Computed values

Task: estimate the optB88-vdW result for TiFe₃Ge₈ (space group C222).
Answer: electronic density of states near the Fermi level (within about 0.4 eV) 0.612 states/eV per atom, spin polarization near the Fermi level -15.33 % and maximum site-projected spin moment 1.289 μ_B

Task: estimate the DFT (PBE) result for Ru₈Fe₄B (space group Fd3̄m).
Answer: ΔHf 0.3 eV/atom

Q: What does DFT (PBEsol) give for Cd4SeSTe2 (space group P2/m)?
A: The atomic volume is 24 A^3/atom.

Experimentally, YCu5 (P6/mmm) has a volume of 14.81 Å³/atom (diffraction).
Task: estimate the DFT (LDA) result for CaCu5-type YCu₅.
Answer: atomic volume 14 A^3/atom

Q: What does DFT (PBEsol) give for Sc2Te3 (space group C2/c) (+2% biaxial strain in the (001) plane) (remark: doubtful)?
A: The a is 9.927 angstrom.

Task: estimate the DFT (PBEsol) result for HfTiNbN₃ (space group Imm2).
Answer: maximum first-shell bond length around hafnium 2.200 angstrom

Q: What does revPBE give for Cd5Hg3Te8 (space group Pm) (Pm order with 46% unlike pairs) (remark: doubtful: it includes the strain energy of another functional's geometry)?
A: The E_rel (reference: Pm ordering, 33% unlike pairs) is 0.369 meV per atom.

Task: estimate the r2SCAN+rVV10 result for SnGeSb₂Te₅ (space group R3m) (-1.2% biaxial strain parallel to (0001)).
Answer: energy relative to the unstrained structure 2.329 meV per atom and half-trace of the in-plane stress tensor (compression negative) -0.962 GPa